DFT results

formula & symmetry & observed & theory & result \\
\hline
hafnium tantalum nitride (HfTaN$_{2}$) & P-6m2 & - & DFT-PBEsol & ρ$_{calc}$ 14.81 g cm⁻³; average nearest-neighbor distance 2.206 Å; lattice parameter along the a axis 3.016 Å; c 5.513 Å; mean bond length between the Ta site and its 6 nearest neighbours 2.191 Å \\
LiAlTaP3 & Ama2 & - & DFT-PBEsol & ρ$_{calc}$ 4.412 g cm⁻³; average nearest-neighbor distance 2.386 Å; lattice parameter along the a axis 5.018 Å; lattice parameter b 7.119 Å; c 12.97 Å; mean bond length between the Ta site and its 5 nearest neighbours 2.456 Å \\
SnGeTe$_{2}$ & P4/mmm & - & DFT-PBEsol & ρ$_{calc}$ 6.496 g cm⁻³; average nearest-neighbor distance 3.055 Å \\
tin arsenide (Sn$_{3}$As$_{4}$) & P6$_{3}$/m & - & DFT-PBEsol & ρ$_{calc}$ 4.917 g cm⁻³; average nearest-neighbor distance 2.638 Å; lattice parameter along the a axis 10.97 Å; c 4.251 Å; mean bond length between the As site and its 3 nearest neighbours 2.654 Å \\
WTiSe$_{3}$Te & P3m1 & - & rev-vdW-DF2 & ρ$_{calc}$ 7.399 g cm⁻³; average nearest-neighbor distance 2.592 Å; lattice parameter along the a axis 3.448 Å; c 13.00 Å; mean bond length between the Ti site and its 6 nearest neighbours 2.567 Å \\
Ca$_{2}$NCl & P-3m1 & - & DFT-PBEsol & ρ$_{calc}$ 2.881 g cm⁻³; average nearest-neighbor distance 2.550 Å; lattice parameter along the a axis 3.566 Å; c 6.783 Å; mean bond length between the Cl site and its 6 nearest neighbours 2.970 Å \\
In2O2Te & I4/mmm & - & DFT-r2SCAN & ρ$_{calc}$ 7.284 g cm⁻³; average nearest-neighbor distance 2.422 Å; lattice parameter along the a axis 3.863 Å; c 11.89 Å; mean bond length between the In site and its 4 nearest neighbours 2.189 Å \\
CeAg2Ge2 & I4/mmm & a = 4.279 Å (1.5 K, neutron powder diffraction) & DFT-PBEsol & ρ$_{calc}$ 8.498 g cm⁻³; average nearest-neighbor distance 2.656 Å; lattice parameter along the a axis 4.239 Å; c 10.90 Å; mean bond length between the Ag site and its 4 nearest neighbours 2.605 Å \\
AgBiS2 & R-3m & a = 4.07, c = 19.06 Å (β, matildite); AgBiS2 (matildite, P-3m1): density = 6.9 g/cm³ (specific gravity of mineral) & DFT-r2SCAN & ρ$_{calc}$ 7.116 g cm⁻³; average nearest-neighbor distance 2.799 Å; lattice parameter along the a axis 4.027 Å; c 18.99 Å; mean bond length between the Ag site and its 6 nearest neighbours 2.785 Å \\
calcium zirconium tin oxide (Ca$_{3}$ZrSn$_{2}$O$_{9}$) & Cmmm & - & DFT-r2SCAN & ρ$_{calc}$ 4.912 g cm⁻³; average nearest-neighbor distance 2.140 Å; lattice parameter along the a axis 5.724 Å; lattice parameter b 17.24 Å; c 4.062 Å; mean bond length between the Ca site and its 12 nearest neighbours 2.871 Å \\
HfGeN$_{2}$ & P4/mmm & - & DFT-PBE & ρ$_{calc}$ 9.699 g cm⁻³; average nearest-neighbor distance 2.276 Å; lattice parameter along the a axis 3.219 Å; c 4.611 Å; mean bond length between the Ge site and its 6 nearest neighbours 2.286 Å \\
MoSn2 & P6222 & - & DFT-PBEsol & ρ$_{calc}$ 9.669 g cm⁻³; average nearest-neighbor distance 2.878 Å; lattice parameter along the a axis 5.177 Å; c 7.402 Å; mean bond length between the Sn site and its 10 nearest neighbours 2.948 Å \\
RuAg$_{2}$ intermetallic & Fm-3m & - & DFT-PBE & ρ$_{calc}$ 8.703 g cm⁻³; average nearest-neighbor distance 2.698 Å; lattice parameter along the a axis 6.230 Å; mean bond length between the Ag site and its 4 nearest neighbours 2.698 Å \\
AgCuPdSn intermetallic & Pmm2 & - & DFT-PBEsol & ρ$_{calc}$ 10.31 g cm⁻³; average nearest-neighbor distance 2.699 Å; lattice parameter along the a axis 4.589 Å; lattice parameter b 4.621 Å; c 6.025 Å; mean bond length between the Pd site and its 12 nearest neighbours 2.877 Å \\
Ba-122 (BaFe$_{2}$As$_{2}$) & - & a = 3.963, c = 13.022 Å (powder XRD) & DFT-PBE & ρ$_{calc}$ 6.564 g cm⁻³; average nearest-neighbor distance 2.564 Å; lattice parameter along the a axis 3.986 Å; mean bond length between the Fe site and its 8 nearest neighbours 2.585 Å \\
titanium molybdenum sulfide (TiMo$_{3}$S$_{8}$) & P-6m2 & - & PBE+D3(BJ) & ρ$_{calc}$ 4.693 g cm⁻³; average nearest-neighbor distance 2.402 Å; lattice parameter along the a axis 3.181 Å; c 23.91 Å; mean bond length between the Ti site and its 6 nearest neighbours 2.394 Å \\
tungsten chromium oxide (WCrO$_{6}$) & P2$_{1}$ & - & DFT-PBEsol & ρ$_{calc}$ 5.318 g cm⁻³; average nearest-neighbor distance 1.714 Å; lattice parameter along the a axis 3.921 Å; lattice parameter b 7.527 Å; c 7.021 Å; angle β between the conventional lattice vectors a and c 90.01 degrees \\
barium copper sulfide (BaCu$_{2}$S$_{3}$) & Cmcm & - & DFT-PBEsol & ρ$_{calc}$ 5.014 g cm⁻³; average nearest-neighbor distance 2.420 Å; lattice parameter along the a axis 8.559 Å; lattice parameter b 10.19 Å; c 5.477 Å; mean bond length between the Cu site and its 4 nearest neighbours 2.270 Å \\
In$_{2}$Al$_{3}$NAs$_{4}$ & R3m & - & DFT-PBEsol & ρ$_{calc}$ 4.665 g cm⁻³; average nearest-neighbor distance 2.347 Å; lattice parameter along the a axis 3.961 Å; c 49.07 Å; Al-site bond distance averaged over the first neighbor shell 2.339 Å \\
tin oxide (SnO$_{2}$) & C222$_{1}$ & SnO2 (cassiterite, P42/mnm): density = 6.99 g/cm³ (pure material) & DFT-PBEsol & ρ$_{calc}$ 3.693 g cm⁻³; average nearest-neighbor distance 1.936 Å; lattice parameter along the a axis 5.678 Å; lattice parameter b 9.822 Å; c 9.721 Å; mean bond length between the Sn site and its 4 nearest neighbours 1.944 Å \\
calcium zirconium titanium oxide (Ca$_{2}$ZrTiO$_{6}$) & P4mm & - & DFT-PBEsol & ρ$_{calc}$ 4.015 g cm⁻³; average nearest-neighbor distance 1.992 Å; lattice parameter along the a axis 5.494 Å; c 4.320 Å; smallest separation between any titanium atom and another atom 1.760 Å \\
SbGaNAs & Pm & - & DFT-PBE & ρ$_{calc}$ 5.764 g cm⁻³; average nearest-neighbor distance 2.188 Å; lattice parameter along the a axis 6.782 Å; lattice parameter b 3.350 Å; c 14.34 Å; angle β between the conventional lattice vectors a and c 97.41 degrees \\
indium aluminum phosphide (In$_{2}$AlP$_{3}$) & I-4m2 & - & DFT-r2SCAN & ρ$_{calc}$ 4.063 g cm⁻³; average nearest-neighbor distance 2.467 Å; lattice parameter along the a axis 4.066 Å; c 17.28 Å; mean bond length between the P site and its 4 nearest neighbours 2.493 Å \\
yttrium tantalum oxide (YTaO$_{4}$) & P-4m2 & YTaO4 (phase not stated): density = 7.5 g/cm³ (Nb-activated phosphor) & DFT-PBE & ρ$_{calc}$ 7.940 g cm⁻³; average nearest-neighbor distance 2.100 Å; lattice parameter along the a axis 3.584 Å; c 5.434 Å; mean bond length between the Y site and its 4 nearest neighbours 2.179 Å \\